In3Al3P2As4 (P3m1) | PBEsol | formation enthalpy: -0.3 eV per atom
SrSi2-type BaSi2, +1.2% isotropic strain within the (001) plane | SG4 | energy difference ΔE with respect to the unstrained lattice: 1.976 meV per atom | average in-plane stress (σxx + σyy)/2 (tensile > 0): 1.113 GPa
trigonal Sn2ZrS3Te3 (P3m1), uniaxial [11-20] strain of +1.6% | r2SCAN+rVV10 | lattice parameter a: 3.864 Å | unit-cell parameter c: 19.07 Å | ρ: 5.381 g/cm³ | mean NN distance: 2.731 Å | shortest bond length from Sn to its first coordination sphere: 2.616 Å | maximum first-shell Sn–neighbour separation r_max: 2.905 Å
orthorhombic Cu3PSe4 (Pmn21), -3% isotropic strain within the (001) plane | r2SCAN (remark: doubtful) | energy difference ΔE with respect to the unstrained lattice: 17.67 meV per atom
CdHg4Se3STe (C2221), -1% biaxial strain in the (010) plane | PBEsol | atomic volume: 29 Å3/atom
Nb5MoRu4 (P4/mmm) | SevenNet-l3i5 (machine-learned potential) (remark: without LO-TO splitting) | top zone-centre optical mode: 174 cm⁻¹
cubic Ti6Ga2Se (Fm-3m) | MACE-MPA-0 (machine-learned potential) (remark: without LO-TO splitting) | top zone-centre optical mode: 367 cm⁻¹
hexagonal LaCdPb (P63mc) | PBEsol | formation enthalpy: -0.5 eV per atom
monoclinic MgBi2O4 (C2/m), 1.5 GPa | GAM | me*: 0.69 m₀
Sc4CoCu3 (P4/mmm) | r2SCAN | lattice parameter a: 3.215 Å | unit-cell parameter c: 12.88 Å | ρ: 5.358 g/cm³ | mean NN distance: 2.774 Å
trigonal Hf3ZrSe3Te5 (P3m1), 4 GPa | rev-vdW-DF2 | atomic volume: 25 Å3/atom
tetragonal Ti4CO2N (P4/mmm) | MACE-MPA-0 (machine-learned potential) | atomic volume: 10 Å3/atom
D019 Fe3Ga (P63/mmc), ferromagnetic alignment | r2SCAN | atomic volume: 12 Å3/atom; vs experiment: Fe3Ga (Pm-3m): volume = 12.67 Å³/atom (diffraction)
Hf3Se4Te2 (C2/m) | vdW-DF-cx (remark: doubtful: it includes the strain energy of another functional's geometry) | formation enthalpy: -1.2 eV per atom
SrPtO3 (Cmcm) | r2SCAN | me*: 1.30 m₀
trigonal Sc9Al3N2 (P-3m1), 8 GPa | r2SCAN | lattice parameter a: 6.105 Å | unit-cell parameter c: 7.489 Å | ρ: 3.528 g/cm³ | mean NN distance: 2.341 Å | shortest bond length from Al to its first coordination sphere: 3.047 Å | maximum first-shell Al–neighbour separation r_max: 3.066 Å